Computed values

Within HSE06, ordered Cs$_3$Ta$_{0.5}$Nb$_{0.5}$Se$_4$ (space group No. 215) is found to have an onset of the high-absorption region (α ≥ 10/μm) of 3.229 eV, a reflectance at 589 nm of 13.81 %, an index of refraction at 589 nm of 2.183, an extinction coefficient k at 589 nm of 0.000, an index of refraction at 193 nm of 1.519 and an extinction coefficient k at 193 nm of 0.965.
Cu2 Mg1 Sn1 Te4 (space group No. 121) was studied in r²SCANh, where its calculated bandgap energy equals 0.94 eV.
Experimentally, unstrained Ga1 Li3 N2 (Ia-3) has an optical gap of 4.15 eV (optical absorbance). Within HSE06, Ga1 Li3 N2 (space group No. 206) (-3% biaxial strain in the (110) plane) is found to have a calculated bandgap energy of 3.67 eV.
Within r2SCAN, Mn2 Pd5 Si1 (space group No. 55) (on the lattice of Mn2Ni5Si) is found to have an avg. NN distance r$_{NN}$ of 2.384 Å and an average Pd-site bond length (12 nearest neighbors) of 2.542 Å.
ordered Sn$_{0.625}$Ge$_{0.375}$O (space group No. 99) (+1.5% biaxial strain in the (001) plane) was studied in HSE06@PBE, where its calculated bandgap energy equals 0.86 eV.
Ag2SiSeTe2 (space group Cmc21) was studied in HSE06, where its calculated bandgap energy equals 1.10 eV.
Within vdW-DF2, Ca3 Ge1 O5 (space group No. 215) is found to have a volume of 15.3 Å³/atom.
Experimentally, CaFeSi2O6 (C2/c) has a volume of 11.23 Å³/atom (100 K, diffraction). Within PBEsol, CaFeSi2O6 (space group C2/c) (spins alternating (001) planes) is found to have a volume of 11.2 Å³/atom.